Rb2Ag2NpSe4 [C2/m, #12] | r²SCAN+rVV10 | V/N: 28 Å³/atom
Sc2Ni6C [Fm-3m, #225] | r2SCAN | V/N: 12 Å³/atom
Zr3CoAu [C2/m, #12] | r2SCAN | V/N: 20 Å³/atom
Hf2Co2Pt2ZnAl [P-4m2, #115] | r2SCAN | V/N: 15 Å³/atom
Ca2ScAlO [P4/mmm, #123] | r2SCAN | V/N: 20 Å³/atom
Mg2Pd4Au3 [C2/m, #12] | r2SCAN | V/N: 16 Å³/atom
AuInSn [P-1, #2] | r2SCAN | V/N: 24 Å³/atom
SrAu2S4 [I41/a, #88] | r2SCAN | V/N: 23 Å³/atom
NaTlUF6 [P-31c] | r²SCAN+U | V/N: 20 Å³/atom
Mg6PtZn [I4/mmm, #139] | r2SCAN | V/N: 19 Å³/atom
C19H15NO3S [P-1] | r²SCAN+rVV10 | V/N: 9 Å³/atom
FrH2I [Pmmn] | r²SCAN+rVV10 | V/N: 32 Å³/atom
Ni3Ga2Al [P4/mmm, #123] | r2SCAN | V/N: 12 Å³/atom
CeIr3Si2 [Imma, #74] | r2SCAN | V/N: 16 Å³/atom; vs experiment: volume 16.33 Å³/atom (diffraction)
LiY2AlO [P4/mmm, #123] | r2SCAN | V/N: 19 Å³/atom
ZrRu6Ga5 [Cmmm] | r2SCAN | V/N: 14 Å³/atom